DFT results

Crystal & Symmetry & Theory & Volume per atom [A^3/atom] & lab value \\
\hline
Li4LuMgP3 & R3m & r2SCAN+rVV10 & 16.1 & - \\
CoAl$_4$Ge & No. 140 & GGA-PBEsol & 15.3 & - \\
CsCuSiTe3 & C2221 & r2SCAN+rVV10 & 33.6 & - \\
As$_2$Te$_2$Se & No. 4 & rev-vdW-DF2 & 28.5 & - \\
SrSc$_2$O$_4$ & No. 63 & r²SCAN & 12.6 & - \\
ScHf$_7$Os$_8$ & No. 123 & r²SCAN & 17.0 & - \\
TaAsSe & No. 71 & r2SCAN+rVV10 & 18.7 & - \\
ordered Sn$_{0.5}$Si$_{0.5}$F$_3$ & No. 166 & r2SCAN+rVV10 & 11.6 & - \\
CoTiTe & No. 216 & DFT-LDA & 16.1 & - \\
Ti$_3$Cr$_2$Ge$_3$ & No. 193 & GGA-PBEsol & 14.1 & - \\
Ca$_8$Mg$_2$NiPt & No. 44 & r²SCAN & 30.9 & - \\
ScAl$_3$O$_6$ & No. 60 & r²SCAN & 11.0 & - \\
CsRb$_3$Hf$_4$Ge$_3$O$_{16}$ & No. 1 & r2SCANh & 20.8 & - \\
YTa$_3$O$_6$ & No. 193 & r²SCAN & 12.7 & - \\
Tl$_2$Zn$_3$S$_4$ & No. 72 & r2SCAN+rVV10 & 22.4 & - \\
ScHfTa$_2$Nb$_2$O$_3$N$_7$ & No. 8 & r²SCAN & 13.1 & - \\
In$_4$Te$_2$S & No. 58 & r2SCAN+rVV10 & 30.0 & - \\
K$_4$Sn$_3$Nb$_8$O$_{24}$ & No. 160 & r²SCAN & 13.3 & - \\
Cu$_4$Ge$_9$O$_{20}$ & No. 88 & r2SCAN+U & 11.8 & - \\
LaNdAl2O6 & R32 & HSE & 10.7 & - \\
Tl$_3$Ge$_3$S$_2$ & No. 164 & r2SCAN+rVV10 & 27.1 & - \\
La8BiSe7 & Fm-3m & r²SCAN & 29.5 & - \\
Mg$_2$As$_2$Te$_2$S$_3$ & No. 164 & HSE06+D3 & 20.8 & - \\
TbNbO$_4$ & No. 141 & r²SCAN & 14.7 & TbNbO4 (C2/c): volume = 12.99 Å³/atom (296 K, diffraction) \\